Computed values

With r²SCAN, at 300 K with vibrations, we obtain for Mg₃ZnSe₄ [P4̄3m] a volume at 300 K with vibrations by r2SCAN of 25.59 Å³ per atom. With PBEsol, we obtain for SrAu2Sb2 [P21/m] a resistivity at 300 K of a square wire 8 nm wide of 56.5 μΩ cm. With r²SCAN+U, we obtain for K2CeMnO4 [P2/m] a density of 4.52 g/cm³ and an energy above competing phases of 49 meV/atom. Calculations on K₂Se₅ [P2₁2₁2₁] with DD-RSH-CAM with spin-orbit coupling yield a computed excess of the least direct gap over the band gap by DD-RSH-CAM of 0.03 eV. Calculations on YTiNbO₆ [P2₁/c] with HSE06 yield a computed least direct gap of 5.05 eV, a density of 5.15 g/cm³ and an energy above competing phases of 11 meV/atom. With r²SCAN, quasi-harmonic to first order, we obtain for B3 BeTe a mean linear thermal expansion at 300 K by r2SCAN of 8.4 10⁻⁶/K, a mean linear thermal expansion from 300 to 1000 K by r2SCAN of 10.0 10⁻⁶/K, a mean Grüneisen parameter at 300 K by r2SCAN of 0.958 and a thermal pressure coefficient at 300 K by r2SCAN of 1.45 MPa/K. In experiments on it, the linear thermal expansion coefficient is 7.66 10⁻⁶/K (300 K, handbook value). With r²SCANh, we obtain for La2Zr2O7 [Fd-3m] a computed least direct gap of 5.45 eV, a computed band gap with spin-orbit coupling of 5.42 eV, a density of 6.04 g/cm³ and an energy above competing phases of -60 meV/atom. Experimentally, La2Zr2O7 (Fd-3m) has a density of 6.0941 g/cm³ (pyrochlore, ceramic, theoretical density from XRD cell, X-ray lattice parameter). With r²SCAN, we obtain for face-centered cubic Th a volume of 32.0 Å³/atom. When Th (Fm-3m) is measured, the volume is 32.86 Å³/atom (diffraction).